compound  space group  system  method  calculated minimum direct band gap [eV]  experiment
rhombohedral ordered AgTa0.5Nb0.5O3  R-3, #148  ε_[0001] = -1%, uniaxial  GGA-PBEsol  1.500  -
tetragonal ordered Mg0.5Zn0.5SnO2  P4/nmm, #129  4 GPa  LDA  1.422  -
orthorhombic ordered In0.6Al0.4P  Imm2, #44  -  HSEsol  2.292  In0.6Al0.4P (alloy, P63mc): band gap = 2.23 eV (nanostructure, 300 K, photoluminescence)
trigonal TiO2 (titanium dioxide)  P3_121, #152  -  HSE  5.149  TiO2 (anatase, I41/amd): smallest direct gap = 3.98 eV (experiment quoted from earlier work)